[WC] InGaAl8As4Sb6 (Pm, monoclinic): atomic volume = 27.0 Å3/atom
[r2SCAN+D3(BJ)] C14H8Se2 (Pbca, orthorhombic), at 4 GPa: atomic volume = 9.4 Å3/atom; vs lab value: C14H8Se2 (Pbca) at ambient pressure: volume = 11.95 Å³/atom (293 K, diffraction)
[PET-OMat-S (machine-learned potential)] LaSe2 (P4/nmm): atomic volume = 25.9 Å3/atom
[HSE06] Sc5Ag4Zn (P4/mmm, tetragonal), -1.5% uniaxial strain along [110]: atomic volume = 19.8 Å3/atom
[PBEsol] Hf2ScN (P63/mmc, hexagonal), +1.5% biaxial strain in the (10-10) plane: atomic volume = 17.5 Å3/atom
[r²SCAN] Al3B3Sb4As2 (P3m1): atomic volume = 21.8 Å3/atom
[Stillinger-Weber (force field)] wurtzite HgTe (P63mc, hexagonal): atomic volume = 33.7 Å3/atom; vs lab value: HgTe (F-43m): volume = 34.01 Å³/atom (diffraction)
[PBEsol] NbMnRuGa (F-43m, cubic), -1.5% biaxial strain in the (001) plane: atomic volume = 13.6 Å3/atom
[r²SCAN] Pb2Si11C (Imm2): atomic volume = 20.7 Å3/atom
[PBEsol] CdSnSTe (P21/m, monoclinic): atomic volume = 25.1 Å3/atom
[HSE06] MoRh5 (Cmmm): atomic volume = 13.7 Å3/atom
[PBEsol] Cu3AsTe4 (I-42m, tetragonal): atomic volume = 25.8 Å3/atom